formula & space group & case & theory & remark & highest phonon wavenumber at q = 0 (without LO–TO splitting) [1/cm] & lab value \\
\hline
HfCu$_{4}$Pt & No. 216 & - & HSE06 & without LO-TO splitting & 342 & - \\
LuMoN$_{3}$ & No. 40 & - & HSE06 & without LO-TO splitting & 963 & - \\
Mg$_{2}$Cd$_{2}$HgSeTe$_{4}$ & No. 8 & (010)-plane biaxial strain: -1% & r2SCAN & without LO-TO splitting & 285 & - \\
Al$_{2}$Se$_{2}$S & No. 8 & - & rVV10 & without LO-TO splitting & 431 & - \\
MnNi$_{3}$S$_{4}$ & No. 215 & (110)-plane biaxial strain: -2.25% & PET-OMat-S (machine-learned potential) & without LO-TO splitting & 431 & - \\
L12 NbRu$_{3}$ & No. 221 & [001] axis strained by +2%, remaining dimensions unchanged & PET-OMAD-S (machine-learned potential) & without LO-TO splitting & 204 & - \\
BeZnGe$_{2}$Sb$_{4}$ & No. 82 & - & PBEsol & without LO-TO splitting & 477 & - \\
Ca$_{2}$Rh$_{2}$Hg & No. 71 & lattice fixed to that of Ca$_{2}$Rh$_{2}$Zn & HSE06 & without LO-TO splitting & 235 & - \\
MgCd2ZnSe4 & R3m & - & PBEsol & without LO-TO splitting & 301 & - \\
KTaO$_{3}$ & No. 148 & - & PBEsol & without LO-TO splitting & 775 & KTaO3 (cubic perovskite, Pm-3m): highest zone-centre phonon = 838 cm⁻¹ (295 K, infrared reflectance) \\
CsAuHgTe$_{2}$ & No. 67 & - & r2SCAN & without LO-TO splitting & 193 & - \\
WPtAgAl & No. 216 & - & HSE06 & without LO-TO splitting & 249 & - \\
AuNi$_{3}$ & No. 221 & - & r2SCAN & without LO-TO splitting & 238 & - \\
GaAlS3 & Cc & +1% uniaxial strain along [001] & r2SCAN & without LO-TO splitting & 501 & - \\
SiGe & Imm2 & -2.4% biaxial strain in the (001) plane & GFN1-xTB (tight binding) & without LO-TO splitting & 401 & Si0.5Ge0.5 (diamond-type random alloy, Fd-3m): highest zone-centre phonon = 490 cm⁻¹ (film, 300 K, Raman scattering) \\
MgZn$_{2}$O$_{3}$ & No. 156 & - & PET-OMAD-S (machine-learned potential) & without LO-TO splitting & 575 & - \\